DFT results

GeSb2Te4 (I-4m2), at 2 GPa by PBEsol -> lattice constant a 5.947 Å, lattice constant c 11.69 Å, density 6.641 g/cm³, mean distance to the nearest neighbour 2.927 Å [observed: GeSb2Te4 (stable, layered, R-3m) at ambient pressure: density 6.467 g/cm³ (calculated from lattice parameters)]
ordered GaP₀.₅As₀.₂₅Sb₀.₂₅ (Amm2, #38), fixed In₄P₂AsSb cell by HSE06 (remark: doubtful: the step to a band edge, which was taken from another method's bands, may not hold here) -> calculated band gap 0.00 eV
NNbTa (P3m1, #156) by PBE -> volume 13.7 Å³ per atom
ordered Sc₀.₅In₀.₁₂₅Al₀.₃₇₅N (C2/m, #12), +0.5% uniaxial strain parallel to [100] by PET-OMat-S (machine-learned potential) -> volume 10.6 Å³ per atom
Si₂Sr (P-3m1, #164) by LDA -> density of states within about 0.2 eV of the Fermi level 0.245 states/eV per atom, mean Fermi velocity 6.171 10⁵ m/s, Drude plasma energy (mean over directions) 3.626 eV, Drude plasma energy (in the basal plane) 3.898 eV, Drude plasma energy (along c) 3.009 eV, resistivity times mean free path, ρλ (mean over directions) 27.51 10⁻¹⁶ Ω m²
β-tin Si by PBE -> bulk modulus 107 GPa [observed: Si (diamond, Fd-3m): bulk modulus 98.8 GPa]
AuNaS₂ (I4₁/amd, #141) by PBEsol -> density of states within about 0.2 eV of the Fermi level 0.269 states/eV per atom
ordered InP₀.₈As₀.₂ (I-4, #82) by PBEsol -> mean electron mass 0.03 electron masses
K₆MgTe₄ (P6₃mc, #186) by HSE06@PBE -> calculated band gap 2.65 eV
ordered CoGe₀.₂₅Si₀.₇₅ (R3, #146), under 12 GPa by PBE -> volume 10.7 Å³ per atom
SnO, sheet, -1% biaxial strain in its plane by HSE06 -> ionization potential 5.92 eV
Sb₂Se₃ (Pnma, #62), +3% uniaxial strain parallel to [010] by PBE+D3(BJ) -> volume 26.6 Å³ per atom [observed: unstrained Sb2Se3 (Pnma): volume 27.09 Å³/atom (diffraction)]
ordered Zr₀.₂₅Ti₀.₇₅O₂ (C222, #21), under biaxial strain of +1.5% in the (010) plane by HSE06 -> calculated band gap 3.54 eV
Ba2HfCrO6 (I4/mmm) by PBE+U -> net moment 0.00 μB per atom
FeMnNiPt (Pmmm, #47) by PET-OMat-S (machine-learned potential) (remark: not the ground state) -> energy of formation -0.17 eV per atom
BPbSc₃ (Pm-3m, #221) by PBE -> energy of formation -0.55 eV per atom
In2AlBZrO6 (R3m) by GW (G₀W₀@PBE) -> calculated band gap 3.50 eV
CuInSe₂ (P6₃/mmc, #194) by PBE -> density 5.062 g/cm³, mean distance to the nearest neighbour 2.396 Å, lattice constant a 4.143 Å, lattice constant c 14.85 Å, mean distance from the Se site to its first shell of neighbours 2.262 Å [observed: CuInSe2 (I-42d): density 5.75 g/cm³]
AgLiNbO₆Ta (R3, #146) by mBJ -> mean electron mass 1.53 electron masses
AlB₃N₄ (Imm2, #44), under 0.5 GPa by PBE+D3(BJ) -> mean electron mass 0.63 electron masses
Mg3Zn5O8 (P3m1), +1.5% shear strain between [11-20] and [0001] by PET-OMat-S (machine-learned potential) -> energy relative to the unstrained cell 0.401 meV/atom, shear stress 0.676 GPa
alpha-Ga4GeO8 (C2/m), +4.5% shear strain between [010] and [001] by PBEsol -> hole mass (harmonic mean over directions) 2.963 m_e, energy relative to the unstrained cell 5.804 meV/atom, shear stress 3.756 GPa
TaW (Cmmm, #65) by SevenNet-0 (machine-learned potential) -> volume 17.1 Å³ per atom
Sb (P63/mmc) by PBE+SOC -> volume 28.4 Å³ per atom [observed: volume 25.11 Å³/atom (diffraction)]